CuPtAsS2 (Cmc21): theory against experiment

Volume
- calculated, PET-MAD-S 1.6 (machine-learned potential): 17.61 Å³/atom
- calculated, r²SCAN: 17.5 Å³/atom
- calculated, r2SCANh: 17.37 Å³/atom
- calculated, PBEsol: 17.14 Å³/atom
- calculated, r2SCAN+rVV10: 17.31 Å³/atom
- calculated, HISS: 17.27 Å³/atom
- calculated, PET-OMat-S (machine-learned potential): 17.89 Å³/atom
- calculated, PBE: 17.93 Å³/atom
- calculated, HSE06: 17.46 Å³/atom
- experiment: 17.45 Å³/atom (diffraction)